1. L10 TiAl, Cu_Al defect, 1 out of 16: TM density of states within about 0.4 eV of the Fermi level 0.904 states/eV per atom
2. MgV2O4 in I41/amd, no. 141: DFT-LDA (remark: not the ground state) density of states within about 0.4 eV of the Fermi level 0.691 states/eV per atom, spin polarisation near the Fermi level 70.70 %, largest spin moment on one atom 1.681 μB [expt.: ordered moment = 0.7 μB (for V, neutron diffraction)]